{"formula": "TaNbN2", "sg": "P-6m2", "case": "F substituting for N (next to 6 Nb), 6.25% F", "xc": "rVV10+SOC", "DOS within ~0.4 eV of E_F [states/eV per atom]": 0.208}
{"formula": "Bi₃SbSe₂Te₄", "sg": "Pm, #6", "xc": "PBE+D3(BJ)", "heat of formation [eV per atom]": -0.3}
{"formula": "HfRe₂", "sg": "P6₃/mmc, #194", "case": "neutral Re antisite on the Hf site, 36-atom supercell", "xc": "PBEsol", "DOS within ~0.4 eV of E_F [states/eV per atom]": 0.855}
{"formula": "ordered InSe₀.₅S₀.₅", "sg": "Pmn2₁, #31", "xc": "PBEsol", "remark": "doubtful: it includes the strain energy of another functional's geometry", "heat of formation [eV per atom]": -0.5}
{"formula": "BP", "case": "thin (110)-oriented layer, roughly 8 angstroms thick", "xc": "HSE06@PBE", "calculated smallest direct gap [eV]": 1.928}
{"formula": "ordered CsCl₀.₅I₀.₅(112̄0) surface", "sg": "R3̄m, #166", "case": "thickness t = 10.0 Å", "xc": "LDA", "VBM depth below vacuum [eV]": 5.3}
{"formula": "CdZn3O4", "sg": "P3m1", "case": "neutral Li interstitial, 32-atom cell, from the pure elements", "xc": "MACE-MPA-0+D3(BJ) (machine-learned potential)", "ΔE_f [eV]": -1.1}
{"formula": "Hf3TiSe8", "sg": "C2/m", "xc": "PBE+D3(BJ)", "avg. interlayer spacing [angstrom]": 6.031}
{"formula": "ordered NiCl₁.₅Br₀.₅", "sg": "C2/m, #12", "case": "2D form, 2-layer slab", "xc": "LDA", "remark": "doubtful", "effective mass of electrons [m₀]": 1.32}
{"formula": "ordered In₀.₅Ga₀.₅P₀.₅As₀.₅", "sg": "P3m1, #156", "case": "neutral As vacancy (next to 3 Ga and 1 In), 32-atom host supercell, chemical potentials taken from the elemental phases", "xc": "PBE", "ΔE_f [eV]": 2.7}
{"formula": "Pb₆S₅Se(100) surface", "sg": "C2/m, #12", "case": "thickness t = 6.3 Å", "xc": "PET-OMat-S (machine-learned potential)", "surface formation energy [J/m^2]": 0.6}
{"formula": "antifluorite Na₂Se(110) surface", "case": "thickness t = 4.8 Å", "xc": "LDA", "calculated band gap E_g [eV]": 2.0}
{"formula": "InB₂P₃", "sg": "R3, #146", "xc": "PBE", "lattice constant a [angstrom]": 6.101, "unit-cell parameter c [angstrom]": 18.04}
{"formula": "NiAl₄", "sg": "C2/m, #12", "case": "neutral Al antisite on the Ni site, 30-atom supercell", "xc": "PBEsol", "DOS within ~0.4 eV of E_F [states/eV per atom]": 0.394}
{"formula": "Mg2Zn2SSe3", "sg": "P3m1", "case": "N substituting for S, 1 in 4", "xc": "r2SCAN", "substitution energy [eV]": 3.6}
{"formula": "ordered AgAsS₁.₅Se₁.₅", "sg": "Cm, #8", "xc": "r2SCAN", "harmonic mean of the directional hole effective masses [m₀]": 0.371}
{"formula": "LaYAl₂O₆", "sg": "R32, #155", "case": "neutral La vacancy, 40-atom supercell", "xc": "r2SCAN", "net spin magnetization integrated over the cell [Bohr magnetons]": 3, "max. atomic spin moment m_s [Bohr magnetons]": 0.336}
{"formula": "LiCrPBr(112̄0) surface", "sg": "P3m1, #156", "case": "thickness t = 3.5 Å", "xc": "PBEsol", "electron work function [eV]": 4.7}
{"formula": "zinc-blende AlSb(110) surface", "case": "thickness t = 10.9 Å", "xc": "PBE+D3", "VBM depth below vacuum [eV]": 4.7, "observed": "ionisation energy 5.22 eV (single crystal, (110) face, 2e+17 carriers per cm³, 300 K, p-type, photoemission threshold)"}
{"formula": "rhombohedral double perovskite Ba₂BiTaO₆", "case": "K at the Ba position, 1 of 6 replaced", "xc": "HSE06", "calculated max. energy gap near E_F [eV]": 3.144, "calculated E_gap (HOMO-LUMO) [eV]": 0.000, "net spin magnetization integrated over the cell [Bohr magnetons]": 1, "max. atomic spin moment m_s [Bohr magnetons]": 0.087, "observed": "Ba2BiTaO6 (R-3): band gap 3.2 eV (film, 40 nm, optical absorption)"}
{"formula": "SiP", "case": "As at the P position (site 3 of 3) in a sheet, 1 of 18 replaced", "xc": "AM05", "electron affinity χ [eV]": 3.8}
{"formula": "Si₆C₅Ge", "sg": "Cm, #8", "case": "As at the C position (site 3 of 5), 1 of 15 replaced", "xc": "PBE", "DOS within ~0.4 eV of E_F [states/eV per atom]": 0.161}
{"formula": "ordered WSe₀.₅Te₁.₅", "sg": "Pmm2, #25", "xc": "PBE", "effective mass of electrons [m₀]": 0.51}
{"formula": "CoAg", "sg": "P-6m2", "case": "(11-20) surface, 6.7 Å film", "xc": "PBEsol", "mean NN distance [angstrom]": 2.438, "geometric slab thickness excluding atomic radii [angstrom]": 5.682, "shortest interatomic distance d_min [angstrom]": 2.196}